Calculated properties

DFT-PBEsol predicts that MgAg2Al (Fm-3m) has a C44 of 65.16 GPa and an isotropic Poisson ratio (VRH) of 0.333.
PET-MAD-S 1.6 (machine-learned potential) predicts that Nb₂TaCN₂ (P6̄m2, hexagonal) has a C44 of 165.7 GPa, an isotropic Poisson ratio (VRH) of 0.204, a longitudinal wave velocity of the polycrystalline aggregate of 7.220 km/s, a S-wave velocity of the polycrystalline material of 4.403 km/s and a Debye temperature derived from elastic moduli of 649.1 K.
PET-MAD-S 1.6 (machine-learned potential) predicts that Be₂PbP₂ (P3̄m1, trigonal) has a C44 of 26.67 GPa, an isotropic Poisson ratio (VRH) of 0.275, a longitudinal wave velocity of the polycrystalline aggregate of 4.692 km/s, a S-wave velocity of the polycrystalline material of 2.616 km/s and a Debye temperature derived from elastic moduli of 336.6 K.
MACE-MPA-0 (machine-learned potential) gives TiMoN₂ (P6̄m2, hexagonal) a C44 of 103.6 GPa, an isotropic Poisson ratio (VRH) of 0.287, a longitudinal wave velocity of the polycrystalline aggregate of 7.790 km/s, a S-wave velocity of the polycrystalline material of 4.260 km/s and a Debye temperature derived from elastic moduli of 661.7 K.
DFT-PBEsol predicts that L12 scandium trialuminide has a C44 of 75.77 GPa, an isotropic Poisson ratio (VRH) of 0.184, a longitudinal wave velocity of the polycrystalline aggregate of 7.831 km/s, a S-wave velocity of the polycrystalline material of 4.871 km/s and a Debye temperature derived from elastic moduli of 623.0 K. When it is measured, the Poisson's ratio is 0.201.
PET-MAD-S 1.6 (machine-learned potential) predicts that GaYN₂ (P4̄m2, tetragonal) has a C44 of 48.32 GPa, an isotropic Poisson ratio (VRH) of 0.361, a longitudinal wave velocity of the polycrystalline aggregate of 6.082 km/s, a S-wave velocity of the polycrystalline material of 2.834 km/s and a Debye temperature derived from elastic moduli of 389.1 K.
DFT-PBEsol predicts that full-Heusler Ga₂IrLi (9 GPa) has a C44 of 104.4 GPa and an isotropic Poisson ratio (VRH) of 0.379.
DFT-PBE predicts that In₂Au (Fm3̄m, cubic) has a C44 of 19.26 GPa, an isotropic Poisson ratio (VRH) of 0.347, a longitudinal wave velocity of the polycrystalline aggregate of 2.851 km/s, a S-wave velocity of the polycrystalline material of 1.379 km/s and a Debye temperature derived from elastic moduli of 157.9 K. Experimentally, In2Au (Fm-3m) has a Debye temperature of 187 K (CaF2 type, calorimetric, extrapolated to 0 K).
LAK predicts that Nb (columbium) has a C44 of 14.68 GPa, an isotropic Poisson ratio (VRH) of 0.428, a longitudinal wave velocity of the polycrystalline aggregate of 4.844 km/s, a S-wave velocity of the polycrystalline material of 1.723 km/s and a Debye temperature derived from elastic moduli of 218.4 K. Experimentally, it has a C44 of 29 GPa (bcc, single crystal, 300 K, adiabatic), a Poisson's ratio of 0.397 (bcc, 298 K), a longitudinal speed of sound of 4.986 km/s (298 K, quasi-isotropic), a transverse speed of sound of 2092 m/s (293 K) and a Debye temperature of 275 K (compiled low-temperature limit).
DFT (LDA) predicts that Ca3SbCl3 (Pm-3m) has a C44 of 17.36 GPa, an isotropic Poisson ratio (VRH) of 0.235, a longitudinal wave velocity of the polycrystalline aggregate of 4.966 km/s, a S-wave velocity of the polycrystalline material of 2.922 km/s and a Debye temperature derived from elastic moduli of 317.4 K.
PET-MAD-S 1.6 (machine-learned potential) gives AlB₂As₃ (I4̄m2, tetragonal) a C44 of 94.92 GPa, an isotropic Poisson ratio (VRH) of 0.190, a Vickers hardness (empirical model) of 11.66 GPa, a longitudinal wave velocity of the polycrystalline aggregate of 6.640 km/s, a S-wave velocity of the polycrystalline material of 4.108 km/s and a Debye temperature derived from elastic moduli of 529.5 K.
DFT-PBEsol predicts that B2 LaMg (Pm3̄m, cubic) has a C44 of 38.65 GPa, a polarization-averaged intraband plasma energy of 3.810 eV, a (ρλ)_avg over directions of 14.47 10⁻¹⁶ Ω m² and an isotropic Poisson ratio (VRH) of 0.261.
DFT-PBEsol gives InAuO₂ (P6₃/mmc, hexagonal) a C44 of 16.44 GPa, an isotropic Poisson ratio (VRH) of 0.384, a longitudinal wave velocity of the polycrystalline aggregate of 4.317 km/s, a S-wave velocity of the polycrystalline material of 1.877 km/s and a Debye temperature derived from elastic moduli of 257.8 K.
MACE-MPA-0 (machine-learned potential) gives MoWCSi (P3m1, trigonal) a C44 of 88.06 GPa, an isotropic Poisson ratio (VRH) of 0.335, a longitudinal wave velocity of the polycrystalline aggregate of 5.709 km/s, a S-wave velocity of the polycrystalline material of 2.843 km/s and a Debye temperature derived from elastic moduli of 409.5 K.
PET-OMAD-S (machine-learned potential) predicts that ZnO (Cmc21) has a C44 of 33.55 GPa, an isotropic Poisson ratio (VRH) of 0.377, a longitudinal wave velocity of the polycrystalline aggregate of 5.820 km/s, a S-wave velocity of the polycrystalline material of 2.590 km/s and a Debye temperature derived from elastic moduli of 382.1 K. When ZnO (P63mc) is measured, the Poisson's ratio is 0.34, the longitudinal speed of sound is 6.33 km/s, the transverse speed of sound is 3 km/s and the Debye temperature is 419 K (298 K, from elastic constants, sound velocities).
AM05 predicts that rock salt scandium monoselenide has a C44 of 22.70 GPa, an isotropic Poisson ratio (VRH) of 0.294, a longitudinal wave velocity of the polycrystalline aggregate of 5.299 km/s, a S-wave velocity of the polycrystalline material of 2.863 km/s and a Debye temperature derived from elastic moduli of 352.5 K.